Calculated properties

| Compound | Symmetry | Case | Functional | Remark | Result | measured |
|---|---|---|---|---|---|---|
| germanium oxide (GeO₂) | C2/c | - | r²SCAN | - | density 3.772 g/cm³; mean distance to the nearest neighbour 1.733 Å; lattice constant a 9.238 Å; lattice constant b 4.921 Å; lattice constant c 8.926 Å; β of the conventional cell 114.8 ° | GeO2 (phase not stated): density 4.28 g/cm³ |
| Pt2In3 | P-3m1 | - | GGA-PBE | doubtful | density 11.74 g/cm³ | - |
| ScGeSbTe4 | P2 | - | GGA-PBEsol | - | density 6.072 g/cm³; mean distance to the nearest neighbour 2.857 Å; lattice constant a 7.158 Å; lattice constant b 8.420 Å; lattice constant c 7.204 Å; β of the conventional cell 109.2 ° | - |
| CrB-type GeY | Cmcm | - | GGA-PBE | - | density 5.865 g/cm³; mean distance to the nearest neighbour 2.836 Å; lattice constant a 4.293 Å; lattice constant b 10.75 Å; lattice constant c 3.963 Å; mean distance from the Y site to its 7 nearest neighbours 3.046 Å | a = 4.262, b = 10.694, c = 3.941 Å (powder, diffraction, on the paper's own axes) |
| bcc elemental tantalum | - | -1% biaxial strain in the (001) plane | GGA-PBE | - | density 16.58 g/cm³; mean distance to the nearest neighbour 2.866 Å; shortest distance from Ta to its first shell of neighbours 2.866 Å; longest distance from Ta to its first shell of neighbours 2.866 Å; strain normal to the (001) plane 1.186 % | unstrained Ta (bcc, Im-3m): density 16.66 g/cm³ (298 K) |
| WS3 | Pm-3m | - | r²SCAN | - | density 4.591 g/cm³; mean distance to the nearest neighbour 2.331 Å; lattice constant a 4.661 Å; mean distance from the S site to its 2 nearest neighbours 2.331 Å | - |
| TaGe | P63/mmc | at 4.5 GPa | GGA-PBE | - | density 12.68 g/cm³; mean distance to the nearest neighbour 2.709 Å; mean distance from the Ta site to its 6 nearest neighbours 2.709 Å | - |
| bulk Janus 3R-MoSSe | - | - | PBE+D3(BJ) | - | density 6.232 g/cm³; mean distance to the nearest neighbour 2.444 Å; lattice constant a 3.217 Å; lattice constant c 18.46 Å; mean distance from the Mo site to its 6 nearest neighbours 2.464 Å | - |